SrGeS2 (space group No. 14); r²SCANh; volume 24.9 Å³/atom
natrotantite (Na2Ta4O11); hybrid DFT (HSE06); calculated least direct gap 5.18 eV; calculated band gap with spin-orbit coupling 4.92 eV; vs experiment: smallest direct gap = 4.5 eV (powder, UV-vis diffuse reflectance), band gap = 4.3 eV (powder)
LiCdBr3 (space group No. 161); r²SCAN+rVV10; volume 25.3 Å³/atom
TiSn2O4 (space group P42/mbc); DFT (r2SCAN); calculated Kane energy of the transition across the least direct gap 0.25 eV
BaPtBiAs (space group Cmcm); PBEsol with the coupling to phonons; Sommerfeld coefficient γ 5.40 mJ/(mol K²)
K2PdAs2 (space group No. 63); r²SCAN+rVV10; static permittivity 11.5
Pd3Cd4Ga (space group No. 140); a learned potential, at 300 K with vibrations, on a structure that the potential relaxed and DFT didn't; volume at 300 K with vibrations by a learned potential 17.61 Å³ per atom
TlAg2RhF6 (space group No. 148); DFT (r2SCAN); energy of formation -1.60 eV/atom
Cs2CaPbH6 (space group No. 123); DFT (r2SCAN); energy of formation -0.23 eV/atom
NaPt (space group No. 187); DFT (r2SCAN); energy of formation -0.23 eV/atom
Th3Si5H (space group No. 189); DFT (r2SCAN); phonon-limited resistivity at 300 K 91.9 μΩ cm
Li2Hg2Te3 (space group No. 44); hybrid DFT (HSE06); calculated band gap 0.82 eV
Sc2SnC MAX phase; DFT (r2SCAN); width of the hyperbolic range of photon energy 0.46 eV; chroma C* 10; lightness L* 78; redness a* -1; yellowness b* 10; least plasma energy over polarisations 1.62 eV
lithium metavanadate (space group No. 12); HSE06, on the structure from r²SCAN+rVV10, of the electrons alone, at long wavelengths; refractive index in HSE06 1.991; birefringence in HSE06 0.362
TaOI2 (space group No. 12); r²SCAN+rVV10; lowest optical vibration 57 cm⁻¹; highest vibration at Γ, with the longitudinal shift 734 cm⁻¹
NbO2 (space group P63/mmc); DFT (r2SCAN) (remark: the magnetic order is undecided); largest atomic moment 0.29 μB; magnetisation 0.00 T; size of the spin polarisation at Fermi level 0.0 %; lead of parallel spins over the best other order -2 meV per magnetic atom
BaOs2B2 (space group No. 139), wavelength: 633, thickness: 10; DFT (PBEsol); yellowness b* 0.00; chroma C* 1; share of sunlight that a flat surface absorbs 60 %; transmittance of daylight through a film 10 nm thick 41 %; width of the hyperbolic range of photon energy 0.68 eV; contrast of the reflectance between polarisations at 633 nm 8 points
LiAl(TeO3)2 (space group No. 156); DFT (r2SCAN); density 4.84 g/cm³; energy above competing phases 22 meV/atom; cohesive energy 4.50 eV/atom
LaSnH (space group No. 63); DFT (r2SCAN); energy of formation -0.82 eV/atom
ErNb4C5 (space group P-1); DFT (r2SCAN); volume 11.9 Å³/atom
YZn3 (space group No. 62); DFT (r2SCAN); volume 18.0 Å³/atom; vs experiment: volume = 18.62 Å³/atom (diffraction)
LaTi2O5F (space group No. 1); DFT (PBEsol); net moment 0.00 μB/atom
Sr3SnSe4 (space group No. 160); DD-r²SCANH with spin-orbit coupling; calculated band gap 1.40 eV
K2PbP4O12 (space group No. 82); hybrid DFT (HSE06); calculated least direct gap 6.82 eV
cesium germanium iodide (space group No. 160); r²SCAN+rVV10; net moment 0.00 μB/atom
D0a Cu3Al, wavelength: 1240, thickness: 10; r²SCAN, from the optical spectrum; plasma energy of the free electrons 8.16 eV
Rb6OSe2 (space group No. 164); an optimally tuned hybrid (PBE-based); tuned share of exact exchange at short range 24.2 %; spread of the Wannier function that it's tuned on 1.61 Å²
Na2TeO4 (space group Cmmm); DFT (r2SCAN); net moment 0.00 μB/atom
TlCuBe2Te4 (space group I-42m); hybrid DFT (HSE06); calculated band gap 0.62 eV
SrPb2F6 (space group No. 164); hybrid DFT (HSE06); calculated band gap 6.04 eV
NaTi2N3 (space group No. 44); DFT (PBEsol); energy of formation -1.28 eV/atom
NaAlSiO4 (space group No. 9); DFT (r2SCAN); calculated band gap 5.25 eV